Simulation summary

At the LAK level, Ni₂HfLaGe₂ [P-3m1] shows a formation energy of -0.7 eV/atom.
According to PBEsol, VZrSb [I4/mmm] has an elastic constant C33 of 236.1 GPa, an elastic constant C44 of 40.92 GPa, a Poisson's ratio (Hill average) of 0.337, a longitudinal speed of sound in a polycrystal of 5.164 km/s, a transverse speed of sound in a polycrystal of 2.562 km/s and an elastic Debye temperature of 321.0 K.
At the r2SCAN level, Ca2Al2S5 [Ima2] shows a calculated band gap of 1.8 eV.
At the PBEsol level, Al₄NP₂As [P-4m2] (constrained to the Ga₄NP₂As lattice) (remark: doubtful) shows a mean electronic relative permittivity of 9.543 and a long-wavelength refractive index (mean over directions) of 3.089.
At the PBEsol level, ZnCoSb [F-43m] shows a phonon-limited resistivity at 300 K of 12 μΩ cm.
At the r2SCAN level, Ga₇As₄Sb₃ [R3m] shows a volume of 25 Å³/atom.
According to HSE06, In₄Ba₃O₉ [R-3] has a calculated band gap of 3.1 eV.
According to r2SCAN, InPd₅Ge [P4/mmm] has a density of states within about 0.2 eV of the Fermi level of 0.277 states/eV per atom.
According to PBEsol, CdCu₄Sc [F-43m] has a Poisson's ratio (Hill average) of 0.292, a longitudinal speed of sound in a polycrystal of 5.113 km/s, a transverse speed of sound in a polycrystal of 2.772 km/s and an elastic Debye temperature of 382.2 K.
According to HSE06, monoclinic wolframite-type copper tungstate (ε_biax = +1% in the (010) plane) (remark: not the ground state) has a calculated band gap of 3.1 eV. As measured, unstrained CuWO4 (triclinic, wolframite-related, P-1) has a band gap of 2.3 eV (300 K, optical absorption).
At the PBEsol level, SrHOI [P6₃mc] (remark: without LO-TO splitting) shows a highest zone-center phonon frequency of 3561 cm-1.
According to r2SCAN, BiPb₂Sr [P4/mmm] has a volume of 32 Å³/atom.
According to r2SCAN, Sc4P3S [Cmmm] has a formation energy of -1.9 eV/atom.
According to HSE06+BSE, Na₂SiTeO₆ [R3] has a binding energy of the lowest direct exciton of 1.326 eV, an energy of the lowest bright exciton of 4.582 eV and a refractive index at 589 nm with excitons of 1.861.
According to rev-vdW-DF2, Hg₃Mg₂S₅ [R-3m] has a volume of 20 Å³/atom.
According to HSE06, AlAgGeS₄ [I-4] has a mean electron effective mass of 0.30 m_e.
According to HISS, Al₃GaNb₂ [R-3m] has a density of states within about 0.2 eV of the Fermi level of 0.451 states/eV per atom.
At the HSE06 level, SnV [P6/mmm] (remark: doubtful: it includes the strain energy of another functional's geometry) shows a formation energy of -0.1 eV/atom.
According to HLE16, Cu₃TlS₂ [P-3m1] has a mean electron effective mass of 0.44 m_e.
According to PBEsol, Mo2Al [P-3m1] has a volume of 15 Å³/atom.
At the LDA level, SnRb₂H₆ [P-3m1] (constrained to the K₂SnH₆ lattice) shows a calculated smallest direct gap of 1.018 eV.
At the PBEsol level, AlB₃N₃P [Cm] shows a mean electron effective mass of 0.73 m_e.
At the r2SCAN level, Ga₂AgAsTe₂ [I-4m2] shows a lowest optical phonon at the zone centre (negative if imaginary) of 29.99 cm⁻¹.
At the HSE06 level, ZrSi₅C₆ [R3] (constrained to the TiSi₅C₆ lattice) shows a calculated band gap of 1.9 eV.